lithium iodide (space group No. 225) by PBE+SOC → volume per atom 27.4 Å³/atom [measured: volume 27.00 Å³/atom (diffraction)]
InGaN$_2$ (space group No. 166) by DFT (PBEsol) → volume per atom 11.0 Å³/atom
gallium(III) antimonide, (110)-plane biaxial strain: -1% by PET-MAD-S 1.6 (machine-learned potential) → volume per atom 28.5 Å³/atom
fcc calcium metal, 0.5 GPa by r2SCAN meta-GGA → volume per atom 42.0 Å³/atom [measured: Ca (Fm-3m) at ambient pressure: volume 43.93 Å³/atom (298 K, diffraction)]
BN (space group F-43m), -3% biaxial strain in the (110) plane by DFT (PBE) → volume per atom 5.7 Å³/atom [measured: unstrained BN (F-43m): volume 5.91 Å³/atom (diffraction)]
zinc-blende gallium mononitride by vdW-DF2 → volume per atom 12.7 Å³/atom [measured: GaN (P63mc): volume 11.52 Å³/atom (diffraction)]
PdAuInSb (space group No. 156) by DFT (PBE) → volume per atom 22.0 Å³/atom
RhAl$_3$ (space group No. 221) by optB88-vdW → volume per atom 14.5 Å³/atom
B1 lead monoselenide, (111)-plane biaxial strain: -1% by DFT (PBEsol) → volume per atom 28.0 Å³/atom [measured: unstrained PbSe (Fm-3m): volume 28.45 Å³/atom (120 K, diffraction)]
rock-salt BaO (space group Fm-3m), at 3 GPa by DFT (PBEsol) → volume per atom 20.0 Å³/atom
cuprite (red copper oxide) by r2SCAN meta-GGA → volume per atom 12.9 Å³/atom [measured: volume 12.97 Å³/atom (diffraction)]
antifluorite dimagnesium stannide by MACE-MPA-0 (machine-learned potential) → volume per atom 25.9 Å³/atom [measured: volume 25.73 Å³/atom (diffraction)]